First-principles data

[HSEsol] Mg3SiO (Pm-3m): computed band gap = 0.00 eV
[GGA-PBEsol] eitelite Na2MgC2O6: volume = 10.4 Å^3/atom; vs experiment: volume 10.54 Å³/atom (diffraction)
[OFR2] Sc4CAs2 (I4/mmm): density of states within about 0.2 eV of the Fermi energy = 0.848 states/eV per atom
[r²SCAN] RuCoAg2Al6 (P3m1), -2.4% biaxial strain in the (10-10) plane: unit-cell parameter c = 10.12 Å, density ρ = 5.811 g/cm^3, mean NN distance = 2.453 Å, minimum first-shell coordination distance d_min of Al = 2.401 Å, maximum first-shell Al–neighbour separation r_max = 2.842 Å, out-of-plane strain normal to (10-10) = 1.900 %
[PBEsol+SOC] AmI3 (P63/m): total magnetic moment per atom = 1.43 μB per atom
[LDA] Ag2CoSnS4 (I-42m): total magnetic moment per atom = 0.37 μB per atom
[HSE] Y2SiSe (R-3m): enthalpy of formation = -1.51 eV atom⁻¹
[GGA-PBEsol] Ti5MoSi2 (P-4m2): reflectivity R(λ = 589 nm) = 55.89 %, index of refraction at 589 nm = 2.811, extinction coefficient k at 589 nm = 3.312, index of refraction at 193 nm = 1.794, extinction coefficient k at 193 nm = 2.193
[r²SCAN] Zn2Sc3AlO8 (R-3m): hole conductivity effective mass (directional harmonic mean) = 1.018 m0
[GGA-PBEsol] YMn2Sn2 (I4/mmm) (remark: not the ground state): total magnetic moment per atom = 0.92 μB per atom
[GGA-PBEsol] BaSiF (R-3m): density of states within about 0.2 eV of the Fermi energy = 0.263 states/eV per atom
[PET-MAD-S 1.6 (machine-learned potential)] Zn3Se2Te (I-4m2): elastic tensor component C44 = 37.77 GPa, νH = 0.281, polycrystalline longitudinal sound velocity = 4.136 km/s, transverse acoustic velocity vT in polycrystalline form = 2.281 km/s, θD^el = 260.3 K
[r²SCAN] Mg2PbZnTe4 (Pm), on the lattice of Mg2HgZnTe4: electron band mass = 0.24 m0
[rev-vdW-DF2] CO2 (Fm-3m): volume = 7.5 Å^3/atom; vs experiment: CO2 (Pa-3): volume 14.82 Å³/atom (150 K, diffraction)
[r²SCAN] Y2Ni3MnGe4 (P-4m2), -2.4% biaxial strain parallel to (001): volume = 16.0 Å^3/atom
[r²SCAN] Mg2LaTaO6 (R-3), +2% uniaxial strain parallel to [11-20]: electron band mass = 1.13 m0
[r²SCAN] orthorhombic IrSi: length of lattice vector a = 5.545 Å, b = 3.269 Å, unit-cell parameter c = 6.263 Å, density ρ = 12.89 g/cm^3, mean NN distance = 2.409 Å; vs experiment: a = 5.546 Å (powder, on the paper's own axes), density 13.1 g/cm³
[HSE06+D3] CGa4Cl6O (R3m): computed band gap = 3.67 eV
[N12] In7GaAs4Bi4 (Pm) (remark: doubtful: it includes the strain energy of another functional's geometry): enthalpy of formation = 0.02 eV atom⁻¹
[MVS] C18H12N4 (P-1), at 1 GPa: computed band gap = 1.76 eV
[LDA] stannite Cu2HgGeS4 (I-42m), -1% uniaxial strain along [100]: computed band gap = 0.00 eV; vs experiment: unstrained Cu2HgGeS4 (high-temperature orthorhombic, Pmn21): band gap 1.6 eV
[SevenNet-l3i5 (machine-learned potential)] Fe4CoRh (F-43m): Voigt–Reuss–Hill shear modulus = 83.42 GPa, Young's modulus E in the Hill approximation = 230.2 GPa, elastic tensor component C11 = 400.9 GPa, elastic tensor component C12 = 277.6 GPa, elastic tensor component C44 = 102.2 GPa, νH = 0.380
[WC] Mg2Cd3Se4Te (Imm2) (remark: doubtful): hole conductivity effective mass (directional harmonic mean) = 0.314 m0
[HSE] Fe4CoPd2Ni (I4/mmm), -1.2% biaxial strain parallel to (001): computed band gap = 0.00 eV